Calculated properties

formula, symmetry, system, functional, remark, result, experiment
CdZnSi2O6, R3, +3% uniaxial strain along [1-100], PBEsol, -, conduction-band effective mass 0.31 mₑ, -
MgO3Zn2, "P3m1, trigonal", -, PBE, -, formation energy from the elements -1.81 eV per atom, -
beta′-MoO3, P21/c, +1% biaxial strain in the (001) plane, r²SCAN, doubtful: the cell may not be fully relaxed, calculated band gap 1.80 eV, "unstrained MoO3 (orthorhombic alpha-MoO3, Pnma): band gap = 3.2 eV"
ordered MoS0.25Se1.75, "P3m1, trigonal", -, PBE+D3(BJ), -, volume per atom 19.4 A^3/atom, -
Hf2O6RbY, "P4/mmm, tetragonal", -, MACE-MPA-0 (machine-learned potential), -, bulk modulus K 166 GPa, -
zinc-blende AlP, F-43m, -, r²SCAN, -, harmonic mean of the directional hole effective masses 0.365 mₑ, -
AgBi2, "P6/mmm, hexagonal", -, SevenNet-l3i5 (machine-learned potential), -, volume per atom 29.1 A^3/atom, -
ordered CrICl0.5Br1.5, -, "2D sheet, -0.5% biaxial strain in its plane", HSE06, doubtful, VBM depth below vacuum 7.18 eV, -
Sr2PbSn3O9, P4/mmm, at 4.5 GPa, PBEsol, -, volume per atom 13.1 A^3/atom, -
β-Co, -, no spin, LDA, -, DOS within ~0.4 eV of EF 2.036 states/eV per atom; total energy with respect to the ferromagnetically initialised solution 103.0 meV per Co atom, -
ordered In0.75Ga0.25S, "I-42m, tetragonal", -, PBE, -, softest optical mode frequency at q = 0 (negative if unstable) -37.79 cm⁻¹, -
BaCa2O7V2, "Cmcm, orthorhombic", -, r²SCAN, -, net magnetization 0.00 μB/atom, -
ordered CdS0.5Se0.5, "P3m1, trigonal", -, PBEsol, -, calculated band gap 0.66 eV, -
ordered MnS0.5Te0.25Se0.25, "P-6m2, hexagonal", -, PBEsol, not the ground state; doubtful, net magnetization 1.92 μB/atom, -
RbSn2AsBr2, P-6m2, -, r²SCAN, -, shear modulus (VRH average) 12.10 GPa; E_VRH 32.04 GPa; C11 39.17 GPa; C12 24.33 GPa; C13 22.11 GPa; C33 60.27 GPa, -
half-Heusler DyNiSb, -, -, r²SCAN, -, net magnetization 1.66 μB/atom, -
C3Hf2Ti, "P-3m1, trigonal", "+1.5% biaxial strain in the (0001) plane, other dimensions held", PBE, -, DOS within ~0.2 eV of EF 0.150 states/eV per atom; energy difference ΔE with respect to the unstrained lattice 9.124 meV per atom; average in-plane stress (tensile positive) 8.337 GPa, -
BiInPd2, "Pmn2_1, orthorhombic", -, LDA, doubtful: it includes the strain energy of another functional's geometry, formation energy from the elements -0.36 eV per atom, -
GeIn2S2Te2, I-4m2, -, PBEsol, -, volume per atom 25.9 A^3/atom, -
CuP2, "P2_1/c, monoclinic", +2.25% shear strain between [010] and [001], LDA, doubtful, harmonic mean of the directional hole effective masses 0.360 mₑ, -
In3Pt3Sn2, "Pmm2, orthorhombic", -, PBEsol, -, calculated band gap 0.00 eV, -
TiMoCo6, P-6m2, -1.2% biaxial strain in the (0001) plane, LDA, -, DOS within ~0.2 eV of EF 0.970 states/eV per atom, -
Ag2AuSn, "Fm-3m, cubic", on the lattice of LiAg2Sn, PBEsol, without LO-TO splitting, maximum zone-center phonon frequency (no LO-TO splitting) 148 cm⁻¹, -
AlLu2N4Y, "R3m, rhombohedral", -, optB86b-vdW, -, calculated band gap 0.21 eV, -